Computed values

| Crystal | Symmetry | System | Theory | Remark | Volume [Å³ per atom] | lab value |
|---|---|---|---|---|---|---|
| PuSi2 | P6/mmm | - | rMS-RPBEl | not the ground state | 17.9 | PuSi2 (I41/amd): volume 17.99 Å³/atom (diffraction) |
| Sc4RuCo | P4/mmm | biaxially strained by +1% in the (001) plane | DFT (PBEsol) | - | 19.0 | - |
| FePdNi | C2/m | - | DFT (r2SCAN) | - | 12.6 | - |
| C8H6N2S6 | P2_1/c | under 0.5 GPa | PET-OMat-S+D3(BJ) (machine-learned potential) | - | 12.5 | C8H6N2S6 (P21/c) at ambient pressure: volume 13.60 Å³/atom (150 K, diffraction) |
| In3Ga2N3Sb2 | Imm2 | - | DFT (r2SCAN) | - | 20.0 | - |
| RbKLiSb | P-6m2 | - | DFT (r2SCAN) | - | 36.4 | - |
| Co4NiAl5 | P4/mmm | - | PET-OMat-S (machine-learned potential) | - | 11.7 | - |
| Ru2CuAl6 | C2/c | - | DFT (r2SCAN) | - | 16.4 | - |
| Zr2V4Mo2Si3Ge | C2 | - | N12 | - | 15.1 | - |
| CaCuGa6 | P4/mmm | under 5 GPa | DFT (r2SCAN) | - | 17.2 | - |
| YSbO4 | I4_1/amd | - | DFT (PBEsol) | - | 14.6 | - |
| Sc5As4Se | Immm | - | SevenNet-l3i5 (machine-learned potential) | - | 20.8 | - |
| CoPt3 | Pmmn | - | DFT (PBEsol) | - | 14.1 | CoPt3 (Pm-3m): volume 14.06 Å³/atom (diffraction) |
| SrNiS3 | P6_3/mmc | - | DFT (r2SCAN) | - | 20.3 | - |
| C6HCl2N3O6 | C2 | - | HSE06+D3 | - | 13.8 | - |
| Fe6BSi2 | P-62m | biaxially strained by -1.5% in the (0001) plane | DFT (PBEsol) | - | 10.3 | - |
| CrInAl2 | I4/mmm | - | DFT (r2SCAN) | - | 16.9 | - |
| Mg2YSbO6 | R3 | - | DFT (PBEsol) | - | 11.7 | - |
| MnS2 | P6_3mc | biaxially strained by -1.2% in the (0001) plane | rev-vdW-DF2 | - | 17.4 | unstrained MnS2 (Pa-3): volume 18.76 Å³/atom (diffraction) |
| rock-salt InAs | - | under 2 GPa | BLYP | - | 25.0 | InAs (F-43m) at ambient pressure: volume 27.79 Å³/atom (diffraction) |
| RbCu2Zn2As3 | P-4m2 | - | DFT (r2SCAN) | - | 20.9 | - |
| RbKMg2BiSb | C2 | - | SevenNet-0 (machine-learned potential) | - | 35.6 | - |
| CaAuAs | P-6m2 | - | PET-OMAD-S (machine-learned potential) | - | 22.1 | - |
| TiAu4 | I4/m | uniaxially strained by +1.5% along [110] | DFT (PBEsol) | - | 16.6 | - |